C9H7Cl2NO (P-1): calculated and measured properties

Volume
- measured: 11.11 Å³/atom (183 K, diffraction)
- calculated, r2SCAN+rVV10: 10.59 Å³/atom